{"formula": "defect chalcopyrite CdGa2Se4", "sg": "I-4", "xc": "PBEsol", "atomic volume [Å3/atom]": 25.3, "experimental value": "volume 25.28 Å³/atom (diffraction)"}
{"formula": "Al2AsSb", "sg": "R3m", "xc": "LDA", "directionally averaged hole effective mass (harmonic mean) [m_e]": 0.187}
{"formula": "hcp elemental ruthenium", "sg": "P6_3/mmc, No. 194", "xc": "WC", "electronic density of states near the Fermi level (within about 0.2 eV) [states/eV per atom]": 0.785}
{"formula": "Cd3SeS2", "sg": "Imm2, No. 44", "case": "(100) surface plane, 8.4 Å slab", "xc": "HSE06@PBE", "ionization potential (IP) [eV]": 6.51}
{"formula": "zincblende zinc(II) sulfide", "xc": "PBE", "cell length a [Å]": 5.448, "ρ [g/cm3]": 4.002, "average nearest-neighbour interatomic distance [Å]": 2.359, "average distance from S to its 4 nearest neighbors [Å]": 2.359, "experimental value": "a = 5.406 Å (zincblende), density 4.09 g/cm³ (sphalerite)"}
{"formula": "Sb2SSeI2", "sg": "Pmn2_1, No. 31", "case": "neutral interstitial Li, 24-atom supercell, elemental reference states", "xc": "PBE+D3(BJ)", "formation energy E_f [eV]": -0.81}
{"formula": "SnSiO4", "sg": "Cmmm", "case": "(010) surface, 12.9 Å film", "xc": "LDA", "EA [eV]": 6.02}
{"formula": "boron antimonide (BSb)", "sg": "F-43m, No. 216", "case": "Si substitutional on B, 1 out of 16", "xc": "SevenNet-l3i5 (machine-learned potential)", "substitutional energy [eV]": 0.30}
{"formula": "Nb2SC MAX phase", "sg": "P63/mmc", "case": "(11-20) surface, 4.9 Å film", "xc": "PBE", "workfunction [eV]": 3.96}
{"formula": "Sb6STe8", "sg": "C2/m, No. 12", "xc": "PBE+D3(BJ)", "atomic volume [Å3/atom]": 30.5}
{"formula": "HfSSe", "sg": "P3m1", "xc": "HSEsol", "calculated maximum gap around the Fermi energy [eV]": 1.165, "calculated E_LUMO − E_HOMO [eV]": 1.165}
{"formula": "Ge5Si2C3", "sg": "R3m, No. 160", "case": "(11-20) surface plane, 3.5 Å slab", "xc": "r2SCAN", "workfunction [eV]": 4.85}